Calculated properties

Calculations on tetragonal Hf-Ag-Cu compound Hf2AgCu in P4mm with hybrid DFT (HSE06) (remark: doubtful: it includes the strain energy of another functional's geometry) yield a formation enthalpy of -0.1 eV atom⁻¹. With r2SCAN+rVV10, we obtain for tetragonal Sr2Cu2MgO2Se2 in I4/mmm a formation enthalpy of -1.9 eV atom⁻¹. With hybrid DFT (HSE06), we obtain for příbramite (copper antimony diselenide) in Pnma (remark: doubtful: it includes the strain energy of another functional's geometry) a formation enthalpy of -0.3 eV atom⁻¹. As measured, it has a formation enthalpy of -98.49 kJ/mol (powder, 298 K, EMF). Calculations on rhombohedral niobium gold carbide (Nb2AuC) in R-3m with GAM yield a formation enthalpy of -0.1 eV atom⁻¹. With RPA@r2SCAN, we obtain for hexagonal sodium hexafluorohafnate in P-62m a formation enthalpy of -3.6 eV atom⁻¹. Calculations on monoclinic Rb4AuI2Cl in P2/m with r2SCAN+D4 yield a formation enthalpy of -1.5 eV atom⁻¹. With hybrid DFT (HSE06), we obtain for Nb3Ge5As in C2 a formation enthalpy of -0.4 eV atom⁻¹. Calculations on orthorhombic Rb2P5N in Fmmm with DFT-PBEsol yield a formation enthalpy of 0.1 eV atom⁻¹. With hybrid DFT (HSE06), we obtain for LiAlS2 in R-3m a formation enthalpy of -1.2 eV atom⁻¹. Calculations on trigonal magnesium beryllium antimonide (MgBe2Sb2) in P-3m1 with DFT (r2SCAN) yield a formation enthalpy of 0.0 eV atom⁻¹. With r2SCAN+rVV10, we obtain for rhombohedral zinc titanium tin oxide (Zn2TiSnO6) in R3 a formation enthalpy of -2.2 eV atom⁻¹. With DFT-PBEsol, we obtain for monoclinic ordered GeS0.6Se0.4 in C2/m a formation enthalpy of -0.3 eV atom⁻¹.